tetragonal gold copper aluminum telluride (Au2CuAlTe4) (I-42m), Ag-on-Cu substitution (AgCu), 1-in-4 replacement | r2SCAN | cell length a: 6.059 Å | unit-cell edge length c: 12.63 Å | ⟨dNN⟩ (dopant site, 4-fold coordination): 2.721 Å | change in average atomic volume: 1.417 %
tetragonal Ag-Cu compound Ag3Cu (P4/nmm) | PET-OMAD-S (machine-learned potential) | E_f: 0.03 eV/atom
TaSn3S8 (P2/m), neutral Cu interstitial, 24-atom cell, from the pure elements | LDA (remark: doubtful: it includes the strain energy of another functional's geometry) | ΔEf: -0.34 eV
monoclinic molybdenum cobalt nickel silicide (Mo2Co3NiSi6) (Pm) | PBEsol | computed E_gap: 0.00 eV
rhombohedral CrSb3S8 (R-3m) | HSE06 | magnetization M: 0.22 Bohr magnetons per atom
monoclinic Sr-Zn compound Sr5Zn2 (C2/c), (001) surface, 8.1 Å slab | SG4 | electronic density of states near the Fermi level (within about 0.2 eV): 1.085 states/eV per atom
Hf3SnS4Se4 (P3m1), Br substituting for S (site 2 of 4), 1 in 12 | OFR2 (remark: doubtful: the moment doesn't fit the electron count, so bands are partly filled on this k-mesh) | computed maximum gap around the Fermi energy: 0.504 eV | computed E_LUMO − E_HOMO: 0.000 eV
orthorhombic Ag2AsSe3 (Imm2) | LDA (remark: doubtful: it includes the strain energy of another functional's geometry) | E_f: 0.01 eV/atom
monoclinic zirconium sulfide (ZrS3) (P2_1/m) | rVV10 | cell length a: 5.188 Å | b-axis length: 3.672 Å | unit-cell edge length c: 9.052 Å; vs expt.: a = 5.111, b = 3.618, c = 8.973 Å (powder XRD at room temperature, on the paper's own axes)
Sr5N2S2 (C2/m), (010) surface, 4.9 Å film | LDA | VBM depth below vacuum: 2.77 eV
Pb2FeBiO6 (C2/m), (010) surface, 8.5 Å film | PBEsol (remark: not the ground state) | magnetization M: 0.36 Bohr magnetons per atom
Cd4ZnSe3STe (C2) | PBEsol | electron band mass: 0.06 m_0
Sr-Cu-Al compound Sr2Cu3Al6, thin (10-10)-oriented layer, approximately 13 Å thick, indexed in the ordered unit cell, with Au on the outermost Cu sites | r2SCAN | work function Φ: 3.27 eV
tetragonal PbSn3SSe2Te (I4/mmm) | r2SCAN | D_calc: 6.399 g/cm^3 | mean distance to the closest neighbouring atom: 2.966 Å | cell length a: 6.128 Å | unit-cell edge length c: 24.36 Å | average bond length from Sn to its 6 closest atoms: 3.054 Å | average bond length from Pb to its 6 closest atoms: 3.071 Å
HfPd6In (P4/mmm), neutral Pd-on-Hf antisite, 32-atom cell | r2SCAN | electronic density of states near the Fermi level (within about 0.4 eV): 0.638 states/eV per atom
CaSc2In9 (P4/mmm), neutral H interstitial, 24-atom cell | r2SCAN | electronic density of states near the Fermi level (within about 0.4 eV): 0.423 states/eV per atom
WB, (100) film, about 10 Å thick, with Mo for the outermost W | PBEsol+DMFT | highest long-lived on-site d-electron moment in the paramagnetic (PM) phase: 0.166 μB | maximum equal-time d-shell moment: 1.769 μB | quasiparticle mass enhancement factor m*/mb: 1.076
trigonal molybdenum nitride (MoN) (P3m1), Cr-on-Mo substitution (CrMo), 1-in-18 replacement | r2SCAN | energy of substitution: -0.58 eV
orthorhombic Ag2SbAsSe2 (Pmn2_1) | MN15-L | median optical transition energy: 3.018 eV
tetragonal Ag-Zn-Sn compound Ag2Zn2Sn (P4/mbm), (101) surface, 10.7 Å slab | HSE12s (remark: doubtful) | electronic density of states near the Fermi level (within about 0.2 eV): 0.245 states/eV per atom
rhombohedral Sc-Pt-Ag compound Sc4Pt3Ag (R-3m), neutral Pt-site vacancy (VPt) (14-fold site), 32-site supercell, all Δμ = 0 relative to the elemental phases | r²SCAN+SOC (remark: doubtful: it includes the strain energy of another functional's geometry) | ΔEf: 2.76 eV
hexagonal GaZr4C2P (P-6m2) | revTPSS | electronic density of states near the Fermi level (within about 0.4 eV): 0.419 states/eV per atom
orthorhombic cesium rubidium arsenide (CsRbAs3) (Fmmm) | HSE06 | E_f: -0.49 eV/atom
ZrV2O7 (Pa-3), Ti substituting for Zr, 1 in 4 | r2SCAN | energy of substitution: 1.47 eV